When the (10-10) face of D019 Co3Nb (9.0 Å film) is calculated with DFT-PBEsol, the work function is 4.34 eV.
We ran DFT-r2SCAN on the (11-20) face of rhombohedral sodium chromium selenide (NaCrSe2) (R-3m, rhombohedral) (7.3 Å film) and found that its maximum local spin moment is 3.240 μB.
When the (11-20) face of trigonal ordered Cd0.5Hg0.5S (P3m1, trigonal) (8.3 Å film) is calculated with HSE06@PBE, the electron affinity χ is 4.30 eV.
We ran DFT (LDA) on the (100) face of epsilon-InAu3 (4.7 Å film) (remark: doubtful: it includes the strain energy of another functional's geometry) and found that its E_surf is 0.98 J/m2.
When a sheet of ε-GaTe (P-6m2) (3 layers) is calculated with HSE06@PBE, the calculated energy band gap is 1.30 eV. As measured, GaTe (C2/m) has a band gap of 1.67 eV (nanostructure, 4 layers, room-temperature photoluminescence peak).
When a V_N (q = 0) center (next to 6 Sc) in monoclinic scandium indium nitride (Sc5InN6) (C2/m, monoclinic) (24-atom cell, from the pure elements) is calculated with MACE-MPA-0+D3(BJ) (machine-learned potential), the formation enthalpy is 4.33 eV.
When the (010) face of orthorhombic NiPdGeSi (Pmc2_1, orthorhombic) (17.7 Å film) is calculated with SevenNet-0 (machine-learned potential), the E_surf is 1.39 J/m2.
When the (10-10) face of indium nitride (InN) (12.4 Å film) is calculated with PW91, the electron affinity χ is 4.93 eV. Experimentally, InN (P63mc) has an electron affinity of 5.7 eV.
When the (100) face of monoclinic BiTlSSe (C2/m, monoclinic) (22.6 Å film) is calculated with DFT-PBE, the E_surf is 0.13 J/m2.
We ran DFT-r2SCAN on a neutral Si-on-Ta antisite in TaSiAs (P4/nmm) (24-atom cell, from the pure elements) and found that its formation enthalpy is 4.74 eV.
We ran DFT-r2SCAN on an Al_Cu center in tetragonal tin copper oxide (SnCuO2) (P4mm, tetragonal) (1 in 8) and found that its N(E) within ~0.4 eV of EF is 0.238 states/eV per atom.
We ran DFT (LDA) on a freestanding sheet of rhombohedral BiSnSbTe4 (R3m, rhombohedral) (1 layer) and found that its calculated energy band gap is 0.73 eV.
When the (110) face of tetragonal ordered Mg0.5Zn0.5Se (P4/mmm, tetragonal) (13.6 Å film) is calculated with DFT-r2SCAN (remark: doubtful: it includes the strain energy of another functional's geometry), the E_surf is 0.34 J/m2.
When the (11-20) face of rhombohedral ordered Cd0.5Hg0.5S0.5Se0.5 (R3m, rhombohedral) (4.2 Å film) is calculated with DFT (LDA), the ionization energy is 5.86 eV.
When orthorhombic VOCl (Pmmn, orthorhombic) is calculated with DFT (LDA), the N(E) within ~0.2 eV of EF is 0.894 states/eV per atom, the spin polarization near the Fermi level is 99.99 % and the maximum local spin moment is 1.479 μB. When it is measured, the ordered moment is 1.48 μB (orthorhombic, for V, 4 K).
When the (001) surface of MgHg2 (C2/m) (20.3 Å film) is calculated with DFT-r2SCAN, the calculated energy band gap is 0.00 eV. Experimentally, bulk MgHg2 (tI6 (MoSi2), I4/mmm) has a band gap of 0 eV (a metal, no gap).